First-principles data

Si2GeSn (P3m1, no. 156), (11-20)-oriented surface, slab thickness 4.1 Å, H-passivated by LDA => electron affinity χ 2.8 eV
SiGe (I-4m2), (100) surface, 7.8 Å film, hydrogen-capped by PW91 => electron affinity χ 3.4 eV
zinc-blende GaP (F-43m), (110) surface, 11.6 Å film by PBE+D3(BJ) => electron affinity χ 4.1 eV [measured: electron affinity 3.74 eV ((110) face, photoemission ionisation energy less the band gap)]
TiGeO4 (P21/c), (001) surface, 9.8 Å film by TPSS => electron affinity χ 4.6 eV